DFT-LDA run on L21 MnFe2Si, uniaxial strain ε = +2% along [111] finished: net magnetization = 0.8 μB per atom [expt.: unstrained MnFe2Si (Fm-3m): saturation moment per atom 0.4625 μB (2 K, spontaneous magnetization)]
DFT (PBE) run on tetragonal ordered Hf0.5Zr0.5GeO4 (No. 82), -1.5% biaxial strain parallel to (001) finished: volume = 10 Å³ per atom
DFT (PBE) run on trigonal copper aluminum oxide (No. 156) finished: lowest ω_opt(Γ) (< 0 if imaginary) = 47.99 cm^-1
PET-OMat-S+D3(BJ) (machine-learned potential) run on orthorhombic YScInN3 (No. 44) finished: VRH shear modulus G = 103.2 GPa, aggregate Young's modulus Y (VRH) = 258.1 GPa, isotropic Poisson ratio (VRH) = 0.251, aggregate compressional wave velocity VP = 7.025 km s⁻¹, polycrystalline shear wave velocity = 4.052 km s⁻¹, Debye temperature ΘD from the average sound velocity = 572.6 K